Co2 Pd5 Sc4 Sn4 in P-42m, tetragonal by r2SCAN -> density 8.11 g/cm³, energy above competing phases 20 meV/atom, cohesive energy 4.68 eV/atom, states at Fermi level 0.34 per eV per atom
Mn2O(PO4) in C2/c by HSE06 -> net magnetic moment 0.12 μB per atom
B4 Be4 H21 Li1 in P4/nmm, tetragonal by r2SCAN -> density 0.53 g/cm³, energy above competing phases 3 meV/atom, cohesive energy 3.19 eV/atom
β-sodium aluminum dioxide by r²SCAN+rVV10 -> relative energy of the α-NaFeO2-type form 5 meV per atom
Nb1 Ru1 Te6 W1 in Pmn21, orthorhombic by r²SCAN+rVV10 -> volume 25.9 Å³ per atom
Al1 Be2 N4 P1 in I-42m, tetragonal by G0W0 with the Bethe-Salpeter equation (from r²SCAN) -> energy of the lowest direct exciton by G0W0 and the Bethe-Salpeter equation 5.54 eV, calculated binding energy of the exciton that the optical gap counts 0.26 eV
tellurium(IV) oxide in I-42d, tetragonal by optB86b-vdW -> volume 14.5 Å³ per atom [measured: TeO2 (P41212): volume 14.66 Å³/atom (diffraction)]
O6 Ru1 V1 Y1 in P21/c, monoclinic by r2SCAN -> formation energy -2.45 eV per atom